Na2ThF6 (P-31m), (11-20) surface, 11.3 Å film | r2SCAN | EA: 1.57 eV
platinum diselenide (PtSe$_2$), free-standing 2D crystal | PBEsol | EA: 4.32 eV
chalcopyrite GaAlAs$_2$, (110) facet, film thickness 14.0 Å | mBEEF | EA: 4.31 eV
CdSiN2 (Pna21), (010) surface, 16.7 Å film | r²SCAN+SOC | EA: 3.85 eV
InBr3 (C2/m), sheet, 3 layers | BEEF-vdW | EA: 5.11 eV
monoclinic Ga$_3$AlN$_4$ (Cm, no. 8), (010) facet, film thickness 4.7 Å | r2SCAN | EA: 3.90 eV
hexagonal zirconium diselenide (ZrSe$_2$) (P6$_3$mc, no. 186), free-standing 2D crystal, 2 layers thick | r²SCAN+rVV10 (remark: doubtful) | EA: 5.23 eV [experiment: ZrSe2 (P-3m1): electron affinity 5.02 eV ((001) face, photoemission threshold minus known band gap)]
monoclinic TiSn$_3$S$_3$Se$_5$ (Pm, no. 6), free-standing 2D crystal, 2 layers thick | rVV10 (remark: doubtful) | EA: 6.06 eV
Ag2SnS2Te (Cmc21), (100) surface, 12.3 Å film | HISS | EA: 3.88 eV
cubic K$_2$Pt (Fm$\bar{3}$m, no. 225), (311) facet, film thickness 11.3 Å | PBEsol | EA: 2.19 eV
ZnBi2F8 (C2/m), (010) surface, 3.7 Å film | WC | EA: 3.43 eV
monoclinic lead zirconium oxide (PbZrO$_3$) (P2$_1$/c, no. 14), (110) facet, film thickness 8.7 Å | MS-PBEl | EA: 2.58 eV